Simulation summary

Task: estimate the HSE06@PBE result for monoclinic Nb1 O5 Ta1 (C2/m, #12) ([010] axis strained uniaxially by -2.4%).
Answer: calculated band-gap energy 4.1 eV

Q: What does r2SCAN give for a 2D slab of Ga1 In1 Se2 (biaxially strained in plane by +1.5%)?
A: The minimum optical phonon frequency ω_min at the Γ point (imaginary modes negative) is 46.17 cm-1.

Q: What does PBEsol give for TaN (P-62m) (+1% biaxial strain in the (0001) plane)?
A: The volume is 11 Å3/atom.
Experimentally, unstrained TaN (P-62m) has a volume of 11.34 Å³/atom (diffraction).

Task: estimate the optB88-vdW result for orthorhombic Al3 Ga1 Ti4 (Cmmm, #65).
Answer: calculated band-gap energy 0.0 eV

Task: estimate the PBE result for monoclinic Ni2 Pt1 Si4 Ti1 (Pm, #6) (+0.8% (001) biaxial strain).
Answer: volume 14 Å3/atom

Task: estimate the PBE result for hcp Ir (P63/mmc) (-1.5% biaxial strain in the (11-20) plane).
Answer: strain perpendicular to the (11-20) plane 1.206 %

Q: What does AM05 give for cubic indium bismuthide (F-43m, #216)?
A: The volume is 38 Å3/atom.
In the lab, InBi (P4/nmm) shows a volume of 29.88 Å³/atom (diffraction).

Q: What does HSE06@PBE give for a 2D slab of As1 Ge1 Se1 (in-plane uniaxial ε = -1%, ⊥ shortest lattice translation)?
A: The IP is 6.2 eV.